DFT results

DFT-PBEsol gives LaLuO3 in P3m1 a hole mass (harmonic mean over directions) of 1.148 m_e. r2SCAN+rVV10 gives tetragonal LaLuV$_2$O$_8$ in I$\bar{4}$m2 (remark: doubtful) a hole mass (harmonic mean over directions) of 1.625 m_e. In the lab, SnSeS (alloy, P-3m1) shows a band gap of 1.59 eV (nanostructure, diffuse reflectance). DFT-HSE06 gives monoclinic SnSeS in P2/m a theoretical band gap of 0.00 eV. AM05 gives A15 Cr$_3$Pt in Pm$\bar{3}$n (+2.25% isotropic strain within the (111) plane) a density of states within about 0.2 eV of the Fermi level of 1.470 states/eV per atom. DFT-r2SCAN predicts that monoclinic Y$_2$In$_4$O$_9$ in Cm (-1% isotropic strain within the (001) plane) has a volume of 12.7 Å³ per atom. DFT-r2SCAN gives rhombohedral CoMn$_2$TiO$_6$ in R3 (remark: doubtful) a hole mass (harmonic mean over directions) of 2.570 m_e. PET-OMat-S (machine-learned potential) predicts that monoclinic TiV$_3$Mn$_4$ in C2/m has a volume of 12.2 Å³ per atom. DFT-PBEsol predicts that Fe3Pt2Pd in Imma (spins ferromagnetic) has a volume of 13.3 Å³ per atom.